{"formula": "PdNi3", "sg": "Cmmm", "measured": "Ni0.75Pd0.25 (alloy, Fm-3m): saturation moment per atom = 0.59 μB", "xc": "LAK", "net magnetization [μB per atom]": 0.70}
{"formula": "VFeCoGe", "sg": "F-43m", "case": "-1.5% uniaxial strain along [111]", "measured": "unstrained VFeCoGe (alloy, Im-3m): saturation moment per atom = 0.4481 μB (100 K, magnetization isotherm to 3 T)", "xc": "DFT-LDA", "net magnetization [μB per atom]": 0.48}
{"formula": "VRuSi", "sg": "P-62m", "xc": "r2SCAN+rVV10", "net magnetization [μB per atom]": 0.40}
{"formula": "Fe2PtPd", "sg": "P4/mmm", "xc": "optB86b-vdW", "net magnetization [μB per atom]": 1.60}
{"formula": "FeCo", "sg": "P-6m2", "case": "in the unit cell of FePd", "measured": "unstrained FeCo (CsCl type (B2), Pm-3m): saturation moment per atom = 2.35 μB (atomically ordered)", "xc": "rVV10", "net magnetization [μB per atom]": 2.19}
{"formula": "rutile-type cobalt difluoride", "case": "(001) biaxial strain, ε = +0.8%", "xc": "DFT (PBEsol)", "net magnetization [μB per atom]": 1.00}
{"formula": "MnCd2S3", "sg": "I-4m2", "case": "in the unit cell of MnHg2S3", "xc": "DFT (PBE)", "net magnetization [μB per atom]": 0.00}
{"formula": "Cr2PBi", "sg": "P-6m2", "xc": "DFT (PBE)", "net magnetization [μB per atom]": 1.48}